DFT results

Measurements on Na2MoO4 (Fd-3m) find a volume of 13.50 Å³/atom (298 K, diffraction). With LDA, we obtain for alpha-Na2MoO4 a volume of 12.7 Å³/atom.

Experimentally, AlAs (F-43m) has a volume of 22.67 Å³/atom (diffraction). Calculations on NiAs-type AlAs (P6_3/mmc, #194) with LAK yield a volume of 18.3 Å³/atom.

With PBE, we obtain for orthorhombic Co2 Fe3 Pt1 (Cmmm, #65) a density of 10.69 g/cm³, a mean distance to the nearest neighbour of 2.493 Å, a lattice constant a of 3.939 Å, a lattice constant b of 11.66 Å, a lattice constant c of 3.253 Å and a mean distance from the Pt site to its 14 nearest neighbours of 2.727 Å.

Calculations on Pd3AgSn (R3m) with PET-OMat-S (machine-learned potential) yield a shear modulus (Hill average) of 12.48 GPa, a Young's modulus (Hill average) of 35.95 GPa, a Poisson's ratio (Hill average) of 0.440, a longitudinal speed of sound in a polycrystal of 3.377 km/s, a transverse speed of sound in a polycrystal of 1.103 km/s and an elastic Debye temperature of 143.5 K.

With MACE-MPA-0+D3(BJ) (machine-learned potential), we obtain for rhombohedral Li2 Nb1 O6 Ta1 (R3, #146) (at 2 GPa) a volume of 10.5 Å³/atom.

With PBEsol, we obtain for trigonal S2 Se1 Sn3 (P-3m1, #164) (+1% uniaxial strain along [11-20]) an energy relative to the unstrained cell of 0.450 meV/atom and a uniaxial stress, positive in tension of 0.605 GPa.

Calculations on Si5C3 (P-43m) (-1.5% biaxial strain in the (001) plane) with non-SCC DFTB (tight binding) yield a lowest optical phonon at the zone centre (negative if imaginary) of -178.4 cm⁻¹.

With GFN1-xTB (tight binding), we obtain for zinc-blende SiGe (F-43m) a volume of 23.1 Å³/atom.

In experiments on CuI (F-43m), the band gap is 2.95 eV (298 K). With LDA (VWN), we obtain for wurtzite CuI a computed smallest direct gap of 1.090 eV.

Calculations on rhombohedral C2 N3 Nb4 Ti1 (R-3m, #166) (at 7.5 GPa) with PBEsol yield a volume of 10.3 Å³/atom.

Calculations on monoclinic Mo1 S2 Te6 W3 (Pm, #6) with rev-vdW-DF2 yield a volume of 24.3 Å³/atom.

Calculations on WSe3 (P-421m) with r²SCAN yield a density of states within about 0.4 eV of the Fermi level of 0.578 states/eV per atom.